DFT results

crystal & space group & system & expt. & functional & remark & result \\
\hline
Sr2Ga2O5 & Pbca & - & - & Boltzmann equation in r2SCAN & - & off-diagonal fraction κ_OD/κ_L at 300 K (BTE, r2SCAN) 24.66 %; mean fractional phonon linewidth at T = 300 K from r²SCAN Boltzmann transport calculations 3.20 % \\
Al6C3N2 & R-3m & temperature: 300 & - & HSE06 & - & largest principal value of the lattice thermal conductivity tensor at 300 K (HSE06, phonon BTE) 26.32 W/m-K; κ_L,avg (300 K, isotopically pure, BTE, HSE06) 25.25 W/m-K; 4ph share of the total scattering rate of heat-carrying phonons at 300 K (HSE06 phonon BTE) 6.4 %; Λ_50 at 300 K (phonon BTE, HSE06) 37.1 nm; lattice thermal conductivity along the a axis at 300 K from the Boltzmann transport equation with HSE06 26.32 W/m-K; HSE06-BTE κ_l ∥ b at 300 K 26.32 W/m-K \\
NaBiTe2 & R-3m & - & - & HSE06 & - & computed min. direct gap 1.85 eV \\
Fe3Zn10 & Fmm2 & - & - & r²SCAN & - & shear elastic modulus 52 GPa; tensile modulus 135 GPa \\
SrRh6Si4(11-21) & P-6m2 & - & - & r²SCAN & - & surface formation energy 1.87 J m⁻² \\
zincblende cadmium(II) telluride(110) & F-43m & - & - & r²SCAN & - & surface formation energy 0.27 J m⁻² \\
Na2Ca3I8 & R-3m & - & - & HSE06, of the electrons alone, at long wavelengths & - & birefringence 0.028; optical index n 1.760 \\
cobalt(II) niobate & P4_2/mnm & - & CoNb2O6 (Pbcn): density 5.56 g/cm³ & r²SCAN & - & ρ 5.52 g/cm^3; ΔE vs. competing phases 21 meV/atom; cohesive energy 6.37 eV per atom \\
silver gallium disulfide & I-42d & temperature: 300 & thermal conductivity 1.5 W/(m K) (in the basal plane, 300 K), thermal conductivity 1.4 W/(m K) (along c, 300 K) & Boltzmann equation in PET-MAD, on a structure that the potential relaxed and DFT didn't & - & coherence fraction κ_C/κ_L at 300 K (MLIP, BTE) 14.00 %; fractional four-phonon scattering rate Γ_4/Γ_tot of heat-carrying phonons at 300 K from the Boltzmann transport equation (BTE) using an ML interatomic potential 30.8 %; phonon mean-free-path at a normalised accumulated thermal conductivity of 0.5 at 300 K (Peierls–Boltzmann equation, ML interatomic potential) 8.8 nm; MLIP lattice thermal conductivity in the a direction at 300 K from the phonon BTE 0.90 W/m-K; κ_lat along the b axis at 300 K from the phonon Boltzmann equation with a machine-learned potential 0.90 W/m-K; lattice contribution to the c-axis thermal conductivity at 300 K from Boltzmann transport theory with a machine learning potential (MLP) 0.87 W/m-K \\
Sr5In2Bi6 & Pbam & - & - & r2SCAN+rVV10, for the best-conducting or the mean polarisation & above a zero of ε1 at 0.45 eV that is too damped to count & E_pl of the lowest plasmon mode (best-conducting or average polarization) 11.21 eV \\
Dy2(SeO4)3(100) & Pbcn & - & - & r²SCAN & - & surface formation energy 0.47 J m⁻² \\
Cr3GaC2 & P63/mmc & (10-10) surface & - & r²SCAN & - & workfunction 4.41 eV \\